MS2 gives hexagonal ScTe (space group P63/mmc) a V/N of 25.0 Å^3/atom. In the lab, it shows a volume of 24.71 Å³/atom (293 K, diffraction). r2SCAN+D3(BJ) predicts that Te4As3PSe2 (space group Cm) has a V/N of 26.1 Å^3/atom. r2SCAN predicts that tetragonal perovskite TiPbO3 (-1% isotropic strain within the (110) plane) has a V/N of 13.0 Å^3/atom. In the lab, unstrained TiPbO3 (P4mm) shows a volume of 12.62 Å³/atom (298 K, diffraction). r2SCAN0 predicts that Au3NbSeTe3 (space group R3m) has a V/N of 29.9 Å^3/atom. PBEsol predicts that tetragonal Cu2TaMg (space group P4/mmm) has a V/N of 14.7 Å^3/atom. MS-B86bl gives rhombohedral PbK2GeBr6 (space group R3) (under 3 GPa pressure) a V/N of 32.9 Å^3/atom. rVV10 predicts that orthorhombic Mo2TiWTe8 (space group Pmm2) has a V/N of 26.9 Å^3/atom. mBEEF predicts that rhombohedral SnKSb (space group R3m) has a V/N of 37.3 Å^3/atom. In experiments on SnKSb (P63mc), the volume is 35.89 Å³/atom (diffraction). r2SCAN-L gives monoclinic ordered Ga0.5Al0.5P (space group C2/m) (under 1 GPa pressure) a V/N of 20.4 Å^3/atom. rVV10 gives trigonal In2ZnGeO6 (space group P-3m1) a V/N of 13.0 Å^3/atom. r2SCAN predicts that Cd2Sn2P3Sb (space group C2) has a V/N of 27.6 Å^3/atom. r2SCAN+rVV10 gives CaRh2GeP (space group I4mm) a V/N of 16.7 Å^3/atom.